Calculated properties

DFT-LDA gives Cd1 Ge1 N2 (P3m1) a N(E) within ~0.2 eV of EF of 0.116 states/eV per atom.
WC predicts that S2 Te1 Ti2 (I4₁md) (in the Ga₂S₂Te lattice) has a N(E) within ~0.2 eV of EF of 1.179 states/eV per atom, a spin polarisation of the electronic states near the Fermi level of 20.62 % and a maximum local spin moment of 0.436 μ_B.
GGA-PBEsol predicts that O4 Ta1 Y1 (P2₁) has a smallest first-neighbour distance of tantalum of 1.969 Å and a distance from Ta to its farthest first-shell neighbor of 2.145 Å.
GGA-PBE gives ordered Ga₀.₅Al₀.₅As₀.₅Sb₀.₅ (Pm) a cell volume per atom of 27 Å3/atom.
GGA-PBEsol gives Au1 Co1 Mg1 (Amm2) (at p = 2.5 GPa) a total density of states (TDOS) at EF of 0.779 states/eV per atom, a spin polarisation of the electronic states near the Fermi level of -55.50 % and a maximum local spin moment of 1.577 μ_B.
HSE06@PBE predicts that SnGe2SiO8 (Cmm2) (+2% biaxial strain in the (001) plane, other dimensions held) has a computed Eg (direct) of 2.821 eV.
GGA-PBE gives In1 N4 Sc2 Y1 (P4mm) a direction-averaged hole mass mh (harmonic mean) of 0.385 mₑ, an isotropic shear modulus μ (Hill approximation) of 110.7 GPa, a Hill-averaged Young's modulus of 271.9 GPa, a c11 of 345.3 GPa and a c12 of 65.62 GPa.
LAK predicts that As4 Mg4 Rb1 Sc1 (P2/m) has a computed Eg (direct) of 0.983 eV.
r²SCAN predicts that As2 Mg4 Se1 (P-6m2) has an electron effective mass m* of 0.16 mₑ.
GGA-PBE gives an isolated sheet of ordered Cd₀.₅Mg₀.₅Cl₂ (biaxial in-plane strain ε = +3.2%) a strain energy per atom of 8.941 meV per atom and a mean in-plane 2D stress (positive = tensile) of 1.230 N/m.
WC gives CoCuAl2 (R3m) a net spin moment of 0.3 μB/atom.
GGA-PBEsol gives ordered InP₀.₅As₀.₅ (Ima2) a mass density of 5.201 g/cm3, a ⟨dNN⟩ of 2.572 Å, a cell length a of 8.461 Å, a b lattice parameter of 8.465 Å and a c lattice constant of 11.97 Å.
Measurements on F1 Li1 (Fm-3m) find a band gap of 14.2 eV (single crystal, direct). GW (G0W0@PBE) gives F1 Li1 (Fm-3m) a computed Eg (direct) of 13.14 eV.
PET-MAD-S 1.6 (machine-learned potential) predicts that an isolated sheet of ordered W₀.₅Mo₀.₅Te₂ (biaxial in-plane strain ε = +2.4%) has a strain energy per atom of 13.57 meV per atom and a mean in-plane 2D stress (positive = tensile) of 2.459 N/m.
MACE-MPA-0 (machine-learned potential) predicts that Ag1 Co2 Cu3 Sb2 (R3m) has a lowest optical phonon frequency at Γ (imaginary shown as negative) of 51.82 cm^-1.
RPBE gives Hf3ZrTi2N6 (Pm) (-0.75% biaxial strain in the (001) plane) a N(E) within ~0.4 eV of EF of 0.364 states/eV per atom.
PET-MAD-S 1.6 (machine-learned potential) gives Se2 Zr1 (P4₂/nmc) (remark: without LO-TO splitting) a top zone-centre optical mode of 247 cm^-1.
MACE-MPA-0 (machine-learned potential) gives GeZrO3 (Pm-3m) (on the lattice of SnZrO3) an isotropic shear modulus μ (Hill approximation) of 37.05 GPa, a Hill-averaged Young's modulus of 102.3 GPa, a c11 of 249.0 GPa, a c12 of 90.24 GPa, a c44 of 21.00 GPa and a Poisson's ratio from the Hill-averaged bulk and shear moduli of 0.381.
GGA-PBEsol predicts that Si2GeSn (Pmm2) (+1% uniaxial strain along [001]) has a cell volume per atom of 24 Å3/atom.
GGA-PBE predicts that Al1 Co1 Cu2 (P-3m1) (-0.75% strain applied along the [0001] axis) has a N(E) within ~0.4 eV of EF of 0.691 states/eV per atom, a maximum local spin moment of 1.703 μ_B, a strain energy per atom of 0.546 meV per atom and an axial stress under uniaxial loading (tensile positive) of -1.694 GPa.
revPBE gives an isolated sheet of P (biaxial in-plane strain ε = -1.6%) an ionization potential of 5.0 eV.
GGA-PBEsol gives Co1 Nb1 Si1 (P-62m) a mass density of 7.604 g/cm3, a ⟨dNN⟩ of 2.423 Å, a cell length a of 6.134 Å, a c lattice constant of 3.618 Å and a ⟨d⟩ from the Nb site to its 15 NNs of 2.842 Å.
Experimentally, CdAs2 (I4122) has a formation enthalpy of -18 kJ/mol. PET-OMat-S (machine-learned potential) predicts that CdAs2 (Pna21) has a ΔHf of -0.1 eV/atom.
Experimentally, Co (cubic close-packed (fcc), nanocrystalline, Fm-3m) has an ordered moment of 1.8 μB (film, 21.6 nm, for Co, 300 K, SQUID magnetometry). WC predicts that Co (Fm-3m) (ferromagnetic configuration) has a N(E) within ~0.4 eV of EF of 1.159 states/eV per atom, a spin polarisation of the electronic states near the Fermi level of -57.54 % and a maximum local spin moment of 1.661 μ_B.